DFT results

Task: estimate the PET-OMAD-S (machine-learned potential) result for a (100) slab of Nb2C [No. 62] (5.4 Å thick).
Answer: E_surf 3.0 J/m2

Q: What does DFT (PBEsol) give for the (010) surface of CoNiAl2 [Pmc21] (9.8 Å film)?
A: The avg. NN distance rNN is 2.319 Å, the film thickness t from the outermost nuclear positions is 9.327 Å and the minimum nearest-neighbour distance is 2.228 Å.

Q: What does DFT-LDA give for the (110) surface of Al3PN2 [Cmc21] (10.1 Å film)?
A: The conduction band minimum below the vacuum level is 3.7 eV.

Task: estimate the PBE0@PBE result for a nanosheet of As2Te3 [No. 12] (layer count 3).
Answer: IP 5.3 eV

Task: estimate the DFT (PBEsol) result for In3Al2ScN6 [No. 12].
Answer: volume 11 Å3/atom

Task: estimate the DFT (PBE) result for Al on the Ag site in ZnAgPt2 [No. 123] (substituted fraction x = 1/8).
Answer: substitution energy E_sub -2.0 eV

Q: What does r2SCAN meta-GGA give for a neutral Al vacancy (next to 6 Cu and 2 Ni) in NiCu2Al3 [P2/m] (24-atom cell)?
A: The DOS near EF (about ±0.4 eV) is 0.244 states/eV per atom.

When ZrO2 (P42/nmc) is measured, the volume is 11.13 Å³/atom (diffraction).
Q: What does r2SCAN meta-GGA give for ZrO2 [P42/nmc]?
A: The volume is 11 Å3/atom.

Q: What does DFT (PBEsol) give for a (100) slab of Ni3Fe2 [No. 12] (7.1 Å thick)?
A: The avg. NN distance rNN is 2.395 Å, the film thickness t from the outermost nuclear positions is 6.164 Å and the minimum nearest-neighbour distance is 2.369 Å.

Q: What does DFT-LDA give for a (10-10) slab of TiHf2C3 [No. 164] (8.3 Å thick)?
A: The electron work function is 4.0 eV.

Q: What does DFT-LDA give for a neutral Li vacancy in LiGa [Fd-3m] (32-atom cell, Li-rich) (remark: doubtful: it includes the strain energy of another functional's geometry)?
A: The energy of formation is 0.0 eV.

Q: What does DFT (PBE) give for ordered Mg0.5Zn0.5SiO3 [No. 146] (remark: doubtful)?
A: The directional harmonic mean hole mass ⟨1/mh*⟩⁻¹ is 2.456 m_0.

Task: estimate the DFT (PBE) result for EuBaSi4 [No. 164].
Answer: lattice constant a 4.038 Å and unit-cell edge length c 9.825 Å

Q: What does SCAN give for Pt [Fm-3m] (remark: doubtful)?
A: The DOS near EF (about ±0.4 eV) is 1.381 states/eV per atom.

Task: estimate the r2SCAN meta-GGA result for a sheet of MgCdCl4 [C2/m] (1 layer) (remark: doubtful: it includes the strain energy of another functional's geometry).
Answer: heat of formation -1.7 eV per atom

Q: What does DFT (PBE) give for a (110) slab of fluorite-type CoSi2 [No. 225] (5.6 Å thick) (remark: doubtful: it includes the strain energy of another functional's geometry)?
A: The E_surf is 1.8 J/m2.

Q: What does r2SCAN meta-GGA give for a neutral interstitial C atom in MoTiLa2N4 [No. 187] (32-atom supercell)?
A: The DOS near EF (about ±0.4 eV) is 0.274 states/eV per atom.

Q: What does PET-OMat-S (machine-learned potential) give for NiPdSi2 [No. 99]?
A: The single-crystal elastic constant C44 is 85.95 GPa.

Task: estimate the DFT-LDA result for a neutral Ti vacancy in beta-TiCl3 (24-atom supercell) (remark: doubtful).
Answer: total spin magnetic moment of the cell 0.000 Bohr magnetons

Task: estimate the MACE-MPA-0 (machine-learned potential) result for Cd2MgTe3 [No. 156].
Answer: heat of formation -0.6 eV per atom

Task: estimate the HSE06@PBE result for As on the S site in HP3-SiS2 (6.25% As substitution).
Answer: total spin magnetic moment of the cell 1 Bohr magnetons and largest local magnetic moment (spin contribution) 0.297 Bohr magnetons

Q: What does GFN1-xTB (tight binding) give for TiMoS3Se [P3m1] (remark: doubtful: it relaxed to a cell whose proportions differ from the given one's by over 8%)?
A: The DOS near EF (about ±0.4 eV) is 0.483 states/eV per atom.

Task: estimate the r2SCAN+rVV10 result for a neutral O vacancy (site 2 of 3) in MoO3-II [No. 11] (32-atom cell, O-rich growth conditions).
Answer: energy of formation 4.8 eV

Task: estimate the DFT (PBE) result for Sb on the Se site in FeSe [No. 129] (6.25% Sb substitution) (remark: doubtful).
Answer: DOS near EF (about ±0.4 eV) 0.864 states/eV per atom